compound  space group  theory  remark  average volume per atom [Å³/atom]  experiment
ordered TaPbSe0.25S1.75  No. 8  r²SCAN  -  22.2  -
La2SnGe2  No. 127  MS-PBEl  -  26.2  -
ordered Al1.5In0.5Se5  No. 1  rev-vdW-DF2  -  25.7  -
LaY4  No. 166  MACE-MPA-0 (machine-learned potential)  -  33.4  -
Pd5Ag3  No. 69  PBEsol  -  15.3  -
WMo2CrN4  No. 187  PBEsol  -  9.4  -
MgZnCdHgTe4  I-4  MACE-MPA-0+D3(BJ) (machine-learned potential)  -  33.0  -
Sr4Ir2Cd3In  No. 8  MACE-MPA-0 (machine-learned potential)  -  29.2  -
ordered Cd0.5Hg0.5S0.25Se0.75  No. 156  PBEsol  -  27.6  -
Ti5Sn  No. 65  PET-OMat-S (machine-learned potential)  -  17.9  -
ZrNbMn4  No. 164  HSE06  doubtful: the cells may be in different spin or electronic states, so their differences needn't come from the stated change  17.2  -
ordered Mg0.5Cd0.5Te  No. 26  r²SCAN  -  34.5  -
La4Co2ZnCd2  No. 6  r²SCAN  -  24.9  -
Ba3In2O6  I4/mmm  PBEsol  -  17.1  volume 17.33 Å³/atom (diffraction)
BaPt2Zn4  No. 136  r²SCAN  -  18.5  -
K2VBr6  No. 12  PBEsol  -  29.2  -
PbSrHfS4  No. 65  PET-OMat-S (machine-learned potential)  -  26.0  -
Cd2Si2P3As  C2  HSE06  -  21.8  -
RuAs3  No. 2  r²SCAN  -  18.3  -
Pb2SnSeTe2  No. 156  r²SCAN  -  32.2  -
Au3In5Sb  No. 44  PET-MAD-S 1.6 (machine-learned potential)  -  24.1  -
In2Ga2P3As  P3m1  r²SCAN+D3(BJ)  -  23.3  -
ordered Ag2Cd0.5Hg0.5Br4  No. 38  r²SCAN  -  32.0  -
Pt6Ni5Si  No. 65  r²SCAN+rVV10  -  13.0  -